DFT results

HfGeZr2S8 (P-42m) / SevenNet-l3i5 (machine-learned potential) / GH 21.43 GPa / Young's modulus (Voigt–Reuss–Hill average) 59.67 GPa / elastic stiffness constant C11 139.0 GPa / elastic stiffness constant C12 72.17 GPa / elastic stiffness constant C13 70.66 GPa / elastic stiffness constant C33 126.8 GPa
altaite (PbTe) / MS2 / GH 27.50 GPa / Young's modulus (Voigt–Reuss–Hill average) 68.18 GPa / elastic stiffness constant C11 125.2 GPa / elastic stiffness constant C12 2.89 GPa / elastic stiffness constant C44 15.04 GPa / polycrystalline Poisson's ratio ν (Hill average) 0.240 [experiment: shear modulus 22 GPa (cubic, 293 K, polycrystal average from single-crystal data), Young's modulus 58 GPa, C11 105.3 GPa (single crystal, 300 K), C12 7.64 GPa (altaite, 298 K), C44 13 GPa (rock salt, 300 K), Poisson's ratio 0.26]